Computed values

Crystal; Space group; Method; E_f [eV atom⁻¹]; expt.
cobalt chromite spinel; -; optB88-vdW; -1.9; formation enthalpy -1430 kJ/mol (298 K, thermochemical tables)
Nb₄GaS₈; F4̄3m; r2SCAN+rVV10; -1.2; -
CdYb₂S₄ thiospinel; -; revPBE+D3; -1.4; -
ferruccite (sodium tetrafluoroborate); Cmcm; HSE06; -3.1; formation enthalpy -1845 kJ/mol (298 K, Kubaschewski's thermochemical tables)
vacancy-ordered double perovskite cesium tellurium bromide; -; HSEsol; -1.2; -
NbMn2; P63/mmc; r²SCAN; -0.1; formation enthalpy -45.04 kJ/mol, or -0.1556 eV/atom (C14 Laves, MgZn2-type, 298 K, drop isoperibolic calorimetry in Ni bath)
cubic barium titanate; Pm3̄m; PET-OMATPES (a learned potential that was trained on r2SCAN), at its own relaxed structure and not DFT's; -3.4; BaTiO3 (P4mm): formation enthalpy -1660 kJ/mol (298 K, Barin's thermochemical tables)
SmNaP₂S₆; P2₁/c; BLYP; -0.9; -
CaC2-type lutetium dicarbide; -; r²SCAN; -0.3; formation enthalpy -117 kJ/mol (298 K)
1T-zirconium diselenide; P3̄m1; PBEsol; -1.3; -
Ru₂CeSi₂; I4/mmm; rev-vdW-DF2; -0.8; -
zinc-blende GaSb; F-43m; HSE06; -0.3; formation enthalpy -41.9 kJ/mol, or -0.217 eV per atom
cubic perovskite calcium zirconate; -; MS2; -3.2; CaZrO3 (Pnma): formation enthalpy -1767 kJ/mol (298 K, Kubaschewski's thermochemical tables)
CrB-type niobium monoboride; -; PBEsol; -0.8; -
CdTmCsTe₃; Cmcm; PBE0; -1.3; -
tetragonal zinc phosphide; -; BEEF-vdW; -0.2; formation enthalpy -38 kcal/mol (298 K)